First-principles data

1. Ti5Mo (space group P-3m1): DFT-r2SCAN density of states within about 0.2 eV of the Fermi energy 1.807 states/eV per atom
2. SrCu2SnSb2 (space group P-3m1): DFT-r2SCAN C33 62.35 GPa, C44 26.71 GPa, νH 0.304, longitudinal acoustic velocity (polycrystalline average) 3.722 km s⁻¹, S-wave velocity of the polycrystalline material 1.974 km s⁻¹, Debye temperature derived from elastic moduli 225.1 K
3. MoMn2Ga (space group Fm-3m): r2SCAN+rVV10 (remark: doubtful) cell volume per atom 14 Å³ per atom
4. indium monoantimonide (space group P-6m2), at the lattice parameters of InBi: DFT-PBEsol density of states within about 0.2 eV of the Fermi energy 0.561 states/eV per atom, mean Fermi velocity ⟨vF⟩ 9.538 10⁵ m/s
5. FrCsAu6Se4 (space group C2/m), +1.6% (010) biaxial strain: DFT-HSE06 calculated minimum vertical band gap 2.955 eV, ΔE vs. the undeformed cell 0.860 meV per atom, average in-plane stress (tensile positive) 0.191 GPa
6. Ga2AlP3 (space group Cm), Cm-ordered, unlike-pair fraction 44%: PBE0@PBE calculated electronic band gap 2.8 eV
7. Gd4PtHg2Ga (space group Pmmm): r2SCAN+SOC density of states within about 0.2 eV of the Fermi energy 0.726 states/eV per atom, largest local magnetic moment (spin contribution) 6.873 μ_B, magnitude of the largest atomic orbital magnetic moment 0.032 μ_B
8. MgZr2Mo (space group P4/mmm), +1.5% strain applied along the [001] axis: DFT-r2SCAN density of states within about 0.2 eV of the Fermi energy 0.916 states/eV per atom, mean Fermi velocity ⟨vF⟩ 3.217 10⁵ m/s, ΔE vs. the undeformed cell 0.682 meV per atom, uniaxial tensile stress (negative in compression) 0.699 GPa
9. Tl2SbBi (space group F-43m): PET-OMat-S (machine-learned potential) ΔHf 0.2 eV atom⁻¹
10. Sr4WSnO8 (space group P4/mmm), under uniaxial strain of +4.5% in the [100] direction, other dimensions fixed: DFT-PBEsol calculated electronic band gap 0.0 eV
11. iron hemiboride (space group I4/mcm), under an applied pressure of 4.5 GPa: DFT-PBEsol density of states within about 0.2 eV of the Fermi energy 0.861 states/eV per atom, near-EF spin polarization -6.46 %, largest local magnetic moment (spin contribution) 1.596 μ_B, magnetocrystalline anisotropy K per atom (K > 0 for an easy axis) 0.053 meV per atom, E_MCA/V (easy axis positive) 1.000 MJ/m³, μ_orb of the most magnetic element 0.035 μ_B [measured: Fe2B (I4/mcm) at ambient pressure: magnetic anisotropy constant = 0.43 MJ/m³ (magnitude only); Fe2B (tetragonal CuAl2-type, I4/mcm) at ambient pressure: ordered moment = 1.9 μB (for Fe)]
12. CuAgCdSiSe2Te2 (space group P1): DFT-HSE06 calculated minimum vertical band gap 1.219 eV
13. C4H10N4S2 (space group P-1), under an applied pressure of 4 GPa: rev-vdW-DF2 (remark: doubtful) directional harmonic mean hole mass ⟨1/mh*⟩⁻¹ 1.937 m₀
14. Sc2Ag2Cu2CdIn (space group P-4m2): r2SCAN+SOC cell volume per atom 18 Å³ per atom
15. CdSnS (space group P3m1), -1.2% biaxial strain in the (0001) plane: HSE12s calculated electronic band gap 0.0 eV
16. Ni2AuAl4 (space group R-3m), at the lattice parameters of Ni2CuAl4: DFT-r2SCAN density of states within about 0.2 eV of the Fermi energy 0.432 states/eV per atom
17. L10 NiFe (space group P4/mmm), +1.5% strain applied along the [110] axis: DFT-r2SCAN calculated electronic band gap 0.0 eV
18. Ga2F3 (space group C2/m), under an applied pressure of 16 GPa: DFT-HSE06 a-axis length 12.88 Å, b-axis lattice constant 3.861 Å, c-axis length 5.071 Å, crystallographic density Dx 5.504 g/cm³, average nearest-neighbor distance ⟨dNN⟩ 2.010 Å, minimum distance from F to its nearest neighbors 1.931 Å
19. MoZrVS6 (space group P3m1): r2SCAN+rVV10 density of states within about 0.2 eV of the Fermi energy 0.311 states/eV per atom, near-EF spin polarization 50.87 %, largest local magnetic moment (spin contribution) 1.278 μ_B
20. Mo3Pd5 (space group Pmm2): DFT-PBEsol calculated electronic band gap 0.0 eV
21. Ag2TeCl6 (space group R-3), R3 order with 67% unlike pairs: r2SCAN+D3(BJ) relative energy vs. the R-3 ordering with 67% heteroatomic pairs 0.000 meV per atom
22. LaIr2AsSi (space group I4mm): DFT-HSE06 lowest ω_opt(Γ) (< 0 if imaginary) 97.97 1/cm
23. BiAlO3 (space group P21/m): DFT-HSE06 average nearest-neighbor distance at the 6-coordinate Bi site 2.398 Å
24. ZnHg4Se2Te3 (space group I-4m2), +0.5% (001) biaxial strain: SOGGA ΔE vs. the undeformed cell 0.194 meV per atom, average in-plane stress (tensile positive) 0.217 GPa
25. La2AgAuGa4 (space group Amm2): DFT-PBEsol ΔHf -0.6 eV atom⁻¹
26. ScInPo2 (space group P-3m1): SG4 (remark: without LO-TO splitting) highest Γ-point phonon frequency 231 1/cm
27. FeV2S4 (space group C2/m): DFT-r2SCAN density of states within about 0.2 eV of the Fermi energy 0.420 states/eV per atom, near-EF spin polarization -33.22 %, largest local magnetic moment (spin contribution) 3.093 μ_B
28. TiNb5C3 (space group R3): RPA@r2SCAN ΔHf -0.6 eV atom⁻¹
29. TaTiNi2 (space group P4/mmm): DFT (LDA) calculated electronic band gap 0.0 eV
30. CaRh2 (space group Fd-3m): DFT-r2SCAN (remark: without LO-TO splitting) highest Γ-point phonon frequency 260 1/cm
31. BeAg2SnTe4 (space group P1): MACE-MPA-0 (machine-learned potential) Voigt–Reuss–Hill shear modulus 11.99 GPa, Young's modulus (Voigt–Reuss–Hill average) 32.61 GPa, highest Γ-point phonon frequency of the simulation cell 434.1 1/cm, energy relative to the ordered I-42m structure 12.32 meV per atom, νH 0.360, longitudinal acoustic velocity (polycrystalline average) 3.101 km s⁻¹
32. SnGe5SeTe5 (space group Cm), -3% strain applied along the [001] axis: DFT-r2SCAN maximum first-shell Sn–neighbour separation r_max 3.380 Å, average Poisson strain 1.323 %